First-principles data

C4Lu3 (space group #123), no spin; r²SCAN; computed bandgap: 0.00 eV
Cl6HgPb2 (space group #2); DD-r2SCANH with spin-orbit coupling; computed bandgap: 4.37 eV
CsH2K (space group #141); HSE; computed bandgap: 3.65 eV
Li8Sb2O8(O2) (space group P-1); HSE; computed bandgap: 4.30 eV
HfNiO8Ta2 (space group #3); GGA-PBE; computed bandgap: 1.59 eV
CCl2O3RbTl3 (space group #6); r2SCAN+rVV10; computed bandgap: 2.98 eV
CuGa3Pd2Zr3 (space group #189); r²SCAN; computed bandgap: 0.00 eV
Cl3HfN3Ti2 (space group #41); HSE; computed bandgap: 2.02 eV
KS2Sb (space group #43); HSE06+D3; computed bandgap: 2.44 eV; vs experiment: KS2Sb (C2/c): band gap = 1.67 eV (polycrystal, 300 K, database entry flagged as not calculated)
LiSrBi (space group Pnma); HSE; computed bandgap: 1.08 eV
F6Hg2Mn (space group #162); r2SCAN+U; computed bandgap: 0.35 eV
IMn2Sb (space group #187); r2SCAN+rVV10; computed bandgap: 0.78 eV
Cs2Sn4Zn (space group #59); GGA-PBE; computed bandgap: 0.07 eV
Ba2AsI (space group R-3m); HSE; computed bandgap: 1.81 eV
CaCr2NaO6 (space group #7); r2SCAN+U; computed bandgap: 0.36 eV
Ba(OH)Cl·2H2O (space group #129); HSE; computed bandgap: 6.67 eV